A sheet of Bi4Se3Te3 (on the lattice of Bi4S3Te3) was studied in hybrid DFT (HSE06), where its calculated energy gap equals 1.47 eV.
BaAl₂HfO₆ [R32, rhombohedral] was studied in DFT-PBE, where its CBM effective mass equals 0.63 m_e.
As measured, BP (F-43m) has a smallest direct gap of 4.25 eV (film, photo- and electroreflectance). Within revPBE+D3(BJ), wurtzite BP [P63mc] is found to have a calculated direct band gap of 2.813 eV.
NaCoO2 [Pmmn] was studied in DFT (r2SCAN) (remark: doubtful), where its largest on-site spin moment equals 0.796 μ_B.
Within PBE+D3(BJ), ordered AlTe₀.₅Se₀.₂₅S₀.₂₅ [P3m1, trigonal] is found to have a formation enthalpy of -0.48 eV per atom.
Within MEAM (force field), CoFe₃ [C2/m, monoclinic] (remark: doubtful) is found to have a Debye temperature (elastic) of 385.7 K.
NbW₃ [P2/m, monoclinic] was studied in SevenNet-0 (machine-learned potential), where its VRH shear modulus G equals 40.60 GPa, its Young's modulus (Voigt–Reuss–Hill average) equals 116.2 GPa, its VRH Poisson's ratio equals 0.431, its polycrystalline longitudinal elastic wave velocity vl equals 4.554 km s⁻¹, its vt (polycrystal) equals 1.588 km s⁻¹ and its Debye temperature (elastic) equals 210.6 K.
Cu2OSe [P-4m2] (+0.8% biaxial strain in the (001) plane) was studied in DFT-PBE, where its N(E) within ~0.2 eV of EF equals 0.443 states/eV per atom, its mean magnitude of the group velocity on the Fermi surface equals 4.668 10⁵ m/s, its E(ε) − E(0) equals 0.547 meV atom⁻¹ and its mean in-plane stress (negative in compression) equals 0.807 GPa.
Within RPBE, trirutile-type Li2MoF6 [P42/mnm] (remark: doubtful) is found to have a N(E) within ~0.4 eV of EF of 0.395 states/eV per atom and a spin polarisation near the Fermi level of 100 %.
Within DFT (r2SCAN), Ir2PdNiSi4 [Pm] is found to have a volume per atom of 14.0 A^3/atom.
Experiment gives unstrained InSe (R3m) an electron mass of 0.141 m_e (in the basal plane). gamma-indium monoselenide [R3m, rhombohedral] (biaxially strained by -0.5% in the (0001) plane) was studied in PBE+D3(BJ), where its CBM effective mass equals 0.07 m_e.
Within DFT-PBE, cubic tungsten(VI) oxide (uniaxial strain ∥ [110]: -1%) (remark: without LO-TO splitting) is found to have a highest optical phonon frequency at Γ of 584 cm⁻¹.